First-principles data

Compound, Symmetry, System, observed, Method, Remark, Result
BaSrHfTiO6, "Pmmm, orthorhombic", -, -, GW (G₀W₀@PBE), -, calculated VBM–CBM gap 3.84 eV
CsRbTeSe4, "Cm, monoclinic", "neutral tellurium antisite on the selenium site (site 1 of 2), 28-atom supercell, referenced to the pure elements", -, DFT-PBEsol, -, E_f 0.24 eV
ZrTiO4 (zirconium titanate), "Pnc2, orthorhombic", "neutral titanium antisite on the zirconium site, 24-atom supercell, referenced to the pure elements", -, PET-OMat-S (machine-learned potential), -, E_f 1.43 eV
chalcopyrite CuInSe2, I-42d, "(110) surface, 8.3 Å film", "CuInSe2 (chalcopyrite, I-42d): electron affinity 4.58 eV (300 K)", HSE06+D3(BJ)-ATM, -, electron affinity 4.22 eV
ZrTi3Si8, Cm, -, -, LAK, -, D(E) averaged from about 0.4 eV below to about 0.4 eV above EF 0.247 states/eV per atom
SnGeBi4Te8, "C2/m, monoclinic", "sheet, 1 monolayer", -, rev-vdW-DF2, -, electron affinity 4.45 eV
Sb2SeTe2, "R3m, rhombohedral", "sheet, 1 monolayer", "bulk Sb2SeTe2 (R-3m): band gap 0.34 eV (296 K, optical transmission)", rev-vdW-DF2, -, calculated smallest valence-to-conduction band gap at the same k-point 0.877 eV
PdSbTe, P213, "(001) surface, 13.3 Å film", -, DFT-r2SCAN, doubtful: it includes the strain energy of another functional's geometry, E_surf 0.45 J/m²
ScSb (scandium monoantimonide), -, "(001) film, ~12 Å thick, outermost Sc replaced by Y", -, DFT-PBE, -, mean distance to the closest neighbouring atom 2.956 angstrom; out-of-plane distance between the outermost atoms 9.438 angstrom; dNN between a substituted site and the rest of the film 2.962 angstrom
Mo4Re, C2/m, "(100) surface, 12.7 Å film", -, optB88-vdW, -, WF 3.85 eV
α-antimony tritelluride, -, "neutral tellurium interstitial, biaxially strained by +3% in the (0001) plane, supercell of 35 atoms, tellurium-rich", -, PET-OMat-S+D3(BJ) (machine-learned potential), -, E_f 2.11 eV
Nb2TaCN2, "I4mm, tetragonal", "(110)-oriented surface, film 8.8 angstroms in thickness", -, DFT-PBEsol, -, WF 3.43 eV
RhPt, "R-3m, rhombohedral", "neutral platinum-site vacancy, 32-atom supercell, Rh-rich conditions", -, DFT-r2SCAN, -, E_f 1.22 eV
NbSe2, P63/mmc, "sheet, 4 layers", -, DFT-r2SCAN, -, D(E) averaged from about 0.2 eV below to about 0.2 eV above EF 0.828 states/eV per atom
ZnSnAs2, R3m, "neutral Zn-on-As antisite (next to 1 Sn and 3 Zn), 28-atom cell", -, DFT-PBEsol, -, D(E) averaged from about 0.4 eV below to about 0.4 eV above EF 0.211 states/eV per atom
RbCl, R-3m, "Se substituting for Cl, under +1% of biaxial strain in the (111) plane, 1 in 16", -, PBE+D3(BJ), doubtful: it includes the strain energy of another functional's geometry, substitution energy E_sub 3.60 eV
AlFe2Si, "Fm-3m, cubic", "(110)-oriented surface, film 3.9 angstroms in thickness", -, DFT-PBE, doubtful, WF 4.84 eV
Ba4Sr, "I4/m, tetragonal", -, -, PET-MAD-S 1.6 (machine-learned potential), -, C44 10.00 GPa; Poisson's ratio (Voigt–Reuss–Hill average) 0.238; longitudinal acoustic velocity (polycrystalline average) 2.059 km/s; polycrystalline shear wave velocity 1.208 km/s; Debye characteristic temperature from elastic data 101.1 K
GaAlN2, P3m1, "(11-20) surface, 7.9 Å film", -, DFT-PBE, -, mean distance to the closest neighbouring atom 1.875 angstrom; geometric slab thickness excluding atomic radii 6.510 angstrom; shortest nearest-neighbor distance 1.784 angstrom
HfSnTe3S, Pm, "neutral Te vacancy (site 3 of 3), 24-atom cell, from the pure elements", -, r2SCAN+D3(BJ), -, E_f 0.93 eV
Zr2CN, "R-3m, rhombohedral", -, -, DFT-PBE, -, D(E) averaged from about 0.4 eV below to about 0.4 eV above EF 0.248 states/eV per atom
Ti4HgPbC2, "P-6m2, hexagonal", "neutral titanium interstitial, 32-atom supercell, referenced to the pure elements", -, DFT-PBE, doubtful: it includes the strain energy of another functional's geometry, E_f 4.69 eV
Cd2HgS3, "I-4m2, tetragonal", "phosphorus substituting for sulfur (next to 4 Cd), sublattice concentration 1/15", -, DFT-r2SCAN, -, calculated width of the largest electronic gap close to EF 0.767 eV; calculated ε(lowest unoccupied) − ε(highest occupied) 0.000 eV
Sn3Se4S2, "P-1, triclinic", -, -, SevenNet-0+D3(BJ) (machine-learned potential), without LO-TO splitting, maximum zone-center phonon frequency (no LO-TO splitting) 256 cm^-1
Ba6SiGeI4, "Fdd2, orthorhombic", -, -, SevenNet-0 (machine-learned potential), -, compression modulus 25 GPa
MgCdIn4O8, "F-43m, cubic", -, -, DFT-PBE, -, polycrystalline shear wave velocity 2.849 km/s; Debye characteristic temperature from elastic data 395.4 K
GaAl7N8, "Cmmm, orthorhombic", "lead substituting for aluminum (site 1 of 4), sublattice concentration 1/14", -, DFT-r2SCAN, doubtful: it includes the strain energy of another functional's geometry, substitution energy E_sub 9.71 eV
Bi3SbTe6, "Pm, monoclinic", -, -, PBE+D3(BJ), -, mean atomic volume 33.3 Å3/atom
CsP4F13, "I-4, tetragonal", "neutral fluorine-site vacancy (site 3 of 4), 36-atom supercell", -, DFT-PBE, -, calculated width of the largest electronic gap close to EF 3.467 eV; calculated ε(lowest unoccupied) − ε(highest occupied) 0.000 eV
In2CO, R3m, "neutral In vacancy (next to 1 C and 3 O), 28-atom cell", -, DFT-PBE, -, D(E) averaged from about 0.4 eV below to about 0.4 eV above EF 0.252 states/eV per atom
Ba2P, R-3m, "(10-11) surface, 3.9 Å film", -, DFT-PBEsol, -, D(E) averaged from about 0.2 eV below to about 0.2 eV above EF 0.773 states/eV per atom
AlSc4N5, I4/m, -, -, DFT-r2SCAN, -, mean atomic volume 10.8 Å3/atom